When ordered Hf0.25Zr0.75O2 (No. 111) ((110) in-plane biaxial strain of -3%, no out-of-plane cell relaxation) is calculated with GW (G0W0@PBEsol), the theoretical band gap E_g is 5.70 eV.
When a 2D form of SnPbF8 is calculated with PW91, the theoretical band gap E_g is 2.54 eV.
When TlGaPAs (No. 25) ((001) biaxial strain, ε = +1.5%) is calculated with hybrid DFT (HSE06) (remark: doubtful: the step to a band edge, which was taken from another method's bands, may not hold here), the theoretical band gap E_g is 0.00 eV.
When SnO (tin monoxide) (No. 31) (applied [001]–[100] shear of +2.25%) is calculated with HSE06@PBE, the theoretical band gap E_g is 2.00 eV. In the lab, unstrained SnO (P4/nmm) shows a band gap of 0.7 eV.
We ran GLLB-SC on monoclinic GaAlO3 (C2/m) (-1.6% uniaxial strain along [100]) and found that its theoretical band gap E_g is 6.16 eV. As measured, GaAlO3 (alloy, R-3c) has a band gap of 6.45 eV (film, XPS energy-loss onset).
When GaSb (Fm-3m) is calculated with HSE06+D3(BJ), the theoretical band gap E_g is 0.00 eV. Measurements on GaSb (sphalerite, F-43m) find a band gap of 0.72 eV (at Γ).
We ran PBE0@PBE on YNbO4 (P4/nbm) and found that its theoretical band gap E_g is 6.36 eV. When YNbO4 (C2/c) is measured, the band gap is 4.1 eV (powder, absorption edge and luminescence excitation).
We ran DFT (LDA) on Be3In (No. 187) and found that its theoretical band gap E_g is 0.00 eV.
We ran DFT (PBE) on Pb4S3Se (Cmmm) (+3% biaxial strain in the (001) plane, other dimensions held) and found that its theoretical band gap E_g is 0.46 eV.
When ordered In0.4Ga0.6P0.4As0.6 (No. 8) is calculated with HSE06@PBE, the theoretical band gap E_g is 1.22 eV.
When ordered Cd0.8Hg0.2S (No. 156) is calculated with DFT (PBEsol), the theoretical band gap E_g is 0.49 eV.
When Ge3Si3N8 (R-3m) (+1% biaxial strain in the (0001) plane) is calculated with GLLB-SC, the theoretical band gap E_g is 3.28 eV.
When ordered Mg0.375Zn0.625Te (No. 6) is calculated with DFT (PBEsol), the theoretical band gap E_g is 1.48 eV.
When ordered Sn0.1Si0.4Ge0.5 (No. 119) ((001) in-plane biaxial strain of +3%, no out-of-plane cell relaxation) is calculated with DFT (PBE) (remark: doubtful: the gap is so narrow that the bands may be crossed or inverted), the theoretical band gap E_g is 0.10 eV.
When V3GeS4O (No. 187) is calculated with SCAN, the theoretical band gap E_g is 0.00 eV.
When In5AlP6 (No. 6) ((001) biaxial strain, ε = +1%) is calculated with HSE06@PBE, the theoretical band gap E_g is 1.35 eV.